Calculated properties

Li4PH (I41/a), (001) surface, 12.1 Å film | HSE06@PBE | electron affinity 1.77 eV
3R-tungsten disulfide (No. 160), ultrathin sheet, N = 2 layers | r2SCAN+rVV10 (remark: doubtful) | electron affinity 3.91 eV
silver iodide (AgI) (No. 225), (110) surface, 8.5 Å thin film | GGA-PBEsol | electron affinity 4.15 eV
SnS2 (Fd-3m), (001) surface, 13.2 Å film | PW91 | electron affinity 5.22 eV; vs lab value: SnS2 (2H polytype, hexagonal layered, P-3m1): electron affinity 4.16 eV (single crystal, (001) face, 300 K, IPES and XPS secondary electron cut-off)
α-quartz silica, (0001) surface, 5.5 Å thin film | r2SCAN+D4 | electron affinity 4.37 eV; vs lab value: SiO2 (amorphous): electron affinity 0.9 eV (300 K, approximate)
chalcopyrite BeSnAs2 (I-42d), (110) surface, 7.9 Å film | r²SCAN | electron affinity 4.48 eV
ordered Hf₀.₅Zr₀.₅O₂ (No. 7), (010) surface, 10.1 Å thin film | GGA-PBEsol | electron affinity 3.60 eV
In2AlSb3 (I-4m2), (100) surface, 4.5 Å film | HSE | electron affinity 3.55 eV
rubidium oxide RbO (No. 71), (100) surface, 12.5 Å thin film | r²SCAN | electron affinity 0.56 eV
calcium chloride (CaCl₂) (No. 166), ultrathin sheet, N = 5 layers | rev-vdW-DF2 | electron affinity 2.79 eV
lead sulfide (PbS) (No. 186), (101̄0) surface, 10.7 Å thin film | r²SCAN | electron affinity 4.01 eV; vs lab value: PbS (Fm-3m): electron affinity 4.6 eV (300 K)
AsGePZn (No. 160), (112̄0) surface, 3.9 Å thin film | GGA-PBEsol | electron affinity 4.36 eV
silver selenide (Ag₂Se) (No. 63), (100) surface, 4.5 Å thin film | RPBE | electron affinity 3.13 eV
beta-gallium(II) sulfide, ultrathin sheet, N = 4 layers | PBE+D3(BJ) | electron affinity 4.00 eV
lithium bismuthide (Li₃Bi) (No. 194), (101̄1) surface, 11.2 Å thin film | HSE | electron affinity 2.51 eV
indium gallium magnesium oxide InGaMgO₄ (No. 160), (112̄0) surface, 6.7 Å thin film | r²SCAN | electron affinity 4.02 eV